Computed values

At the r²SCAN level, Ta7Cr [R-3m] shows a r2SCAN full-QHA average linear CTE at 300 K of 6.5 ×10⁻⁶ K⁻¹ and a percentage of the positive CTE contribution offset by negative-Grüneisen modes at 300 K (r2SCAN) of 0.00 %.

According to r2SCAN+rVV10, MgAg$_3$Sn [Cmcm] has an E$_f$ of -0.07 eV/atom.

According to r2SCAN+rVV10, Na$_3$InS$_3$ [C2/c] has a volume per atom of 24.6 A^3/atom. In the lab, it shows a volume of 25.03 Å³/atom (diffraction).

According to r2SCAN+rVV10, Rb$_4$AuI$_3$ [Cmmm] has a mass density of 4.09 g cm⁻³, a formation energy ΔE$_{cp}$ relative to the most competing phases of 35 meV atom⁻¹ and a cohesive energy E$_c$ of 2.75 eV/atom.

According to r2SCAN+rVV10, CdAlAsTe(01$\bar{1}$8) surface [R3m] has an E$_{surf}$ of 0.53 J m-2.

According to r²SCAN, an interstitial Mg atom in Y$_2$(CN$_2$)$_3$ (yttrium cyanamide) [C2/m] has a relaxation volume Ω$_{rel}$ of an interstitial magnesium atom of 2.0 Å^3.

According to r2SCAN+rVV10, spinel Er$_2$CdS$_4$ has a mass density of 5.58 g cm⁻³ and a formation energy ΔE$_{cp}$ relative to the most competing phases of -13 meV atom⁻¹. When it is measured, the density is 5.47 g/cm³ (spinel, calculated from lattice parameter).

At the r²SCAN level, HfMnGe [P$\bar{6}$2m] shows an elastic shear modulus of 82 GPa and a Young modulus of 202 GPa.

According to r2SCAN+rVV10, Sc6Pd7Al16 [Fm-3m] (remark: the magnetic order is undecided) has a net magnetization of 0.12 μB per atom.

At the HSE level, chalcopyrite lithium selenoindate shows a calculated energy band gap of 2.61 eV. As measured, LiInSe2 (Pna21) has a band gap of 2.83 eV (300 K, UV-vis-NIR transmission).

According to RPBE against the same mixture relaxed again, CaRhSb [Pnma] (compare: mixture) has a RPBE energy relative to the mixture of competing phases of 5 meV atom⁻¹.

At the r2SCAN+rVV10, against HSE06's band edges level, interstitial As in CsBiHgSe3 [Cmcm] shows a donor ionization energy ΔE$_D$ from the conduction band edge of 0.71 eV, a defect acceptor level above the valence band edge of 1.00 eV and an energy separation between the deepest defect level and the nearest band edge of 0.71 eV.